Computed values

orthorhombic Sb2Se3 in Pnma, sheet, 2 layers by DFT-LDA -> ionisation energy 5.3 eV; vs experimental value: Sb2Se3 (orthorhombic, Pbnm setting, Pnma): ionisation energy = 5.13 eV ((100) face, XPS valence band edge and secondary electron cut-off)
monoclinic ZnAs2 by hybrid DFT (HSE06) -> mean atomic volume 24 Å^3/atom; vs experimental value: volume = 23.29 Å³/atom (diffraction)
SnRu2U2 in P4/mbm by DFT (r2SCAN) -> density of states within about 0.4 eV of the Fermi energy 1.829 states/eV per atom
Ti3Ni4Ge2SnSi in Imm2 by SevenNet-l3i5 (machine-learned potential) -> bulk modulus K 157 GPa
Pd2CaP2 in P2/m, neutral boron interstitial, 30-atom cell, from the pure elements by DFT (r2SCAN) -> energy of formation 2.2 eV
Cu3Ba2O5(010) slab in Immm, 7.9 Å film by BEEF-vdW (remark: doubtful: it includes the strain energy of another functional's geometry) -> γ_surf 0.6 J/m^2
Zr5Mg4(100) slab in I4/mmm, 18.8 Å film by HSE12s -> calculated band-gap energy 0.0 eV
ZnZr6Sb2 in P31m, neutral hydrogen interstitial, 27-atom cell, from the pure elements by DFT (PBEsol) -> energy of formation -0.9 eV
Cd2BeMgTe4 in Cm, neutral vacant beryllium site, 48-atom cell, from the pure elements by hybrid DFT (HSE06) (remark: doubtful: it includes the strain energy of another functional's geometry) -> energy of formation 2.6 eV
CdAuCs2O(010) slab in P21/m, 9.7 Å film by r2SCAN+D3(BJ) -> ionisation energy 2.4 eV
Pt2MoSi3 in Pmc21, neutral molybdenum self-interstitial, 24-atom cell by optB86b-vdW -> density of states within about 0.4 eV of the Fermi energy 0.310 states/eV per atom
PtTe in P63/mmc by DFT (r2SCAN) -> a-axis lattice constant 4.245 Å, unit cell dimension c 5.612 Å, D_calc 12.24 g cm⁻³, ⟨dNN⟩ 2.815 Å, average bond length from Te to its 6 closest atoms 2.824 Å; vs experimental value: a = 4.138, c = 5.461 Å (NiAs type)
SnCs2Cl4Br2 in I4/mmm by PET-MAD-S 1.6 (machine-learned potential) (remark: without LO-TO splitting) -> top zone-centre optical mode 283 cm-1
InAl5N3As3 in Cm by DFT-LDA (remark: doubtful: it includes the strain energy of another functional's geometry) -> formation energy per atom -0.7 eV/atom
CuCr5Se8 in I-4m2, neutral Se vacancy (next to 3 Cr and 1 Cu), 28-atom cell, from the pure elements by DFT (PBEsol) -> energy of formation 2.7 eV
Ca2LaAu2, (101) film, about 8 Å thick (on the ordered crystal's own axes), with Mg for the outermost Ca by HSE12s -> workfunction 3.1 eV
PuGe3(111) slab in Pm-3m, 4.8 Å film by DFT (r2SCAN) (remark: not the ground state; doubtful: it includes the strain energy of another functional's geometry) -> γ_surf 0.8 J/m^2
ScCr2Te4 in C2/m, (001) surface, 12.2 Å film by DFT (PBEsol) -> γ_surf 0.9 J/m^2
ZrMgO3(11-20) slab in R-3, 10.7 Å film by hybrid DFT (HSE06) -> calculated band-gap energy 5.0 eV
La3Pd in Cmcm by PET-OMat-S (machine-learned potential) -> G_Hill 14.96 GPa, Young's modulus (Voigt–Reuss–Hill average) 38.63 GPa, Poisson's ratio from the Hill-averaged bulk and shear moduli 0.291, polycrystalline longitudinal elastic wave velocity vl 2.720 km/s, transverse sound velocity vt of the polycrystalline aggregate 1.477 km/s, Debye temperature from elastic wave velocities 155.1 K
HgZn4S2Te3 in R3m, (11-20) surface, 8.3 Å film by DFT (PBEsol) -> γ_surf 0.2 J/m^2
Heusler Fe2MnGe(110) slab, 7.9 Å film by DFT (r2SCAN) (remark: doubtful) -> workfunction 4.5 eV
Ga2SSeTe in Cm, (010) surface, 9.7 Å film by r2SCAN+D3(BJ)-ATM+SOC -> calculated band-gap energy 1.9 eV
TlSr2SbO6 in R-3 by DFT (r2SCAN) -> a-axis lattice constant 5.896 Å, unit cell dimension c 13.99 Å